Calculated properties

Task: estimate the PET-OMAD-S (machine-learned potential) result for a neutral B monovacancy (VB) (site 1 of 2) in HfMgB₄ (space group Pmmm, #47) (pure-element reservoirs, 24-atom supercell).
Answer: formation energy E_f 2.74 eV

As measured, Te (P3121) has a = 4.457, c = 5.926 Å (hexagonal A8).
Task: estimate the DFT-PBE result for trigonal Te (space group P3₁21, #152).
Answer: a 4.518 Å and cell parameter along the c axis 5.953 Å

Q: What does HSE03 give for the (001) surface of tetragonal scheelite BiVO4 (space group I41/a) (11.6 Å film)?
A: The theoretical direct band gap is 3.115 eV.

Task: estimate the DFT-PBEsol result for N substituting for O (site 2 of 3) in GeSi2O6 (space group C2) (4.17% N).
Answer: theoretical largest energy gap near the Fermi level 3.053 eV and theoretical HOMO-LUMO energy gap ΔEHL 0.976 eV

Q: What does DFT (r2SCAN) give for a neutral Al monovacancy (VAl) (site 1 of 2) in defect chalcopyrite Al₂ZnSe₄ (supercell size: 35 atoms)?
A: The net spin magnetic moment per cell is 1 μB and the largest on-site spin moment is 0.243 μB.

Q: What does PBE+D3(BJ) give for Hg replacing Ga (HgGa) (next to 1 Ga and 3 Se) in Ga₂In₂SSe₃ (space group P3m1, #156) (1 of 8 replaced) (remark: doubtful: the moment doesn't fit the electron count, so bands are partly filled on this k-mesh)?
A: The net spin magnetic moment per cell is 0.556 μB and the largest on-site spin moment is 0.038 μB.

Q: What does revPBE give for Ga₄In₅LaLu₂ (space group Pmm2, #25)?
A: The DOS within ~0.4 eV of EF is 0.416 states/eV per atom.

Task: estimate the DFT-PBEsol result for Cu₃In₂YO₆(010) (space group C2/m, #12) (15.2 Å slab).
Answer: electron affinity χ 3.77 eV

Experimentally, GeSe (Pnma) has an electron affinity of 4.27 eV (ionisation energy less the band gap).
Q: What does DFT (LDA) give for a two-dimensional (2D) nanosheet of α-GeSe (4L)?
A: The electron affinity χ is 3.89 eV.

Task: estimate the MACE-MPA-0 (machine-learned potential) result for Al₂Co₃Ta (space group Pmma, #51).
Answer: volume 12.6 A^3/atom

In the lab, ZnTe (F-43m) shows a volume of 28.22 Å³/atom (diffraction).
Q: What does SevenNet-l3i5 (machine-learned potential) give for ZnTe (space group F-43m)?
A: The volume is 29.6 A^3/atom.

Task: estimate the DFT (LDA) result for HfTi₂CN₂(010) (space group Immm, #71) (8.9 Å slab) (remark: doubtful: it includes the strain energy of another functional's geometry).
Answer: surface energy γ 1.74 J m⁻²